Calculated properties

compound; symmetry; functional; average volume per atom [Å³ per atom]; lab value
tantalum phosphide; No. 109; GGA-PBE; 16; -
hafnium trialuminide; No. 69; GGA-PBE; 17; -
zincite (zinc oxide); -; Tersoff (force field); 12; volume 11.80 Å³/atom (diffraction)
Na4MgTe2Cl2; No. 139; PBE+D3(BJ); 25; -
CV2; No. 60; GGA-PBEsol; 11; volume 10.99 Å³/atom (diffraction)
hexagonal graphite (carbon); -; optB88-vdW; 9; volume 8.82 Å³/atom (diffraction)
OsRuP4; No. 14; GGA-PBE; 15; -
strontium zinc tungstate; No. 14; PET-OMAD-S (machine-learned potential); 12; volume 12.52 Å³/atom (diffraction)
MnFe6; No. 12; SevenNet-l3i5 (machine-learned potential); 11; -
InGaPSb; No. 26; GGA-PBEsol; 27; -
lithium arsenide; No. 221; MACE-MPA-0 (machine-learned potential); 16; Li3As (P63/mmc): volume 16.27 Å³/atom (diffraction)
SnPbSi4Ge6; No. 21; GGA-PBEsol; 24; -